With hybrid DFT (HSE06), we obtain for the point defect As_Te in Mo₂Se₃Te [P3m1] (1 in 4) a calculated widest gap near the Fermi level of 0.877 eV and a calculated gap between filled and empty levels of 0.000 eV. In the lab, Mo2Se3Te (alloy, P63/mmc) shows an optical gap of 1.42 eV (1 layer, photoluminescence peak).
Calculations on the point defect Al_P (q = 0) (site 2 of 2) in Al₂In₃P₂As₃ [Cm] (30-atom cell) with DFT (r2SCAN) yield a calculated widest gap near the Fermi level of 0.564 eV and a calculated gap between filled and empty levels of 0.000 eV.
With DFT (r2SCAN), we obtain for the point defect Hᵢ (q = 0) in SnMg₄SiO₈ [F4̄3m] (28-atom cell) a calculated widest gap near the Fermi level of 3.320 eV and a calculated gap between filled and empty levels of 0.000 eV.
Calculations on the point defect V_O (q = 0) (site 2 of 8) in SiO₂ (silicon dioxide) [P1] (24-atom cell) with DFT (r2SCAN) yield a calculated widest gap near the Fermi level of 5.816 eV and a calculated gap between filled and empty levels of 5.816 eV. As measured, undoped SiO2 (phase not stated) has a band gap of 8.8 eV (approximate value).
Calculations on Mg3ZnSe4 [R-3m] with PBE+D3(BJ) yield a calculated widest gap near the Fermi level of 0.891 eV and a calculated gap between filled and empty levels of 0.891 eV.
With HSEsol, we obtain for the point defect V_S (q = 0) (site 2 of 2) in Ga₂InAlS₆ [R3] (30-atom cell) (remark: doubtful) a calculated widest gap near the Fermi level of 1.776 eV and a calculated gap between filled and empty levels of 1.776 eV.
Calculations on Zn2SeTe [P3m1] (under +3% of biaxial strain in the (0001) plane) with HSE06@PBE yield a calculated widest gap near the Fermi level of 1.309 eV and a calculated gap between filled and empty levels of 1.309 eV. In experiments on unstrained ZnSe0.5Te0.5 (alloy, F-43m), the band gap is 2.12 eV.
Calculations on Ag₂NaLiO₂ [C2/c] with DFT (r2SCAN) yield a calculated widest gap near the Fermi level of 1.338 eV and a calculated gap between filled and empty levels of 1.338 eV.
Calculations on MnAl₂O₄ (manganese aluminum oxide) [I4₁/amd] with HSEsol yield a calculated widest gap near the Fermi level of 4.362 eV, a calculated gap between filled and empty levels of 4.362 eV and a largest spin moment on one atom of 4.017 μB. When MnAl2O4 (spinel, Fd-3m) is measured, the ordered moment is 3.7 μB (for Mn, neutron diffraction).
Calculations on N substituting for C (site 6 of 6) in SnSi5C6 [P3m1] (1 in 24) with HSEsol yield a calculated widest gap near the Fermi level of 1.436 eV and a calculated gap between filled and empty levels of 0.000 eV.
Calculations on the point defect Ag_Mg in Mg₂Cs₂Br₃I₃ [P6̄m2] (1 in 6) with hybrid DFT (HSE06) yield a calculated widest gap near the Fermi level of 3.886 eV, a calculated gap between filled and empty levels of 0.301 eV, a net spin moment of the cell of 1 μB and a largest spin moment on one atom of 0.170 μB.
With PBE0, we obtain for the point defect V_O (q = 0) (site 4 of 8) in Al₃GaZn₂O₈ [Cm] (28-atom cell) a calculated widest gap near the Fermi level of 4.270 eV and a calculated gap between filled and empty levels of 4.270 eV.
Calculations on Al₆As₅Sb [P3m1] with r2SCAN0 yield a calculated widest gap near the Fermi level of 2.151 eV and a calculated gap between filled and empty levels of 2.151 eV.
With hybrid DFT (HSE06), we obtain for perovskite cesium cadmium fluoride a calculated widest gap near the Fermi level of 5.298 eV and a calculated gap between filled and empty levels of 5.298 eV.
With DFT (PBE), we obtain for the point defect Ag_Cd in CdLiPO₄ [C2] (under +1.6% of biaxial strain in the (110) plane, 1 in 5) a calculated widest gap near the Fermi level of 2.458 eV and a calculated gap between filled and empty levels of 0.379 eV.
With DFT (PBE), we obtain for the point defect V_P (q = 0) (site 1 of 3) in a sheet of SiP (silicon phosphide) (36-atom cell) a calculated widest gap near the Fermi level of 0.660 eV and a calculated gap between filled and empty levels of 0.000 eV.